Simulation summary

1. Cl6 Cs1 V1 (C2/m, No. 12): GGA-PBEsol volume 29.7 Å³/atom
2. Al3 Ge3 Nb2 Ni4 (I4/mmm, No. 139): GGA-PBEsol volume 13.3 Å³/atom
3. SrBi2O6 (P-31m), at 9 GPa: MACE-MPA-0 (machine-learned potential) volume 15.0 Å³/atom [experiment: SrBi2O6 (P-31m) at ambient pressure: volume = 15.77 Å³/atom (diffraction)]
4. C3 Hf1 Nb1 Ti1 (I4mm, No. 107): SevenNet-l3i5 (machine-learned potential) volume 11.5 Å³/atom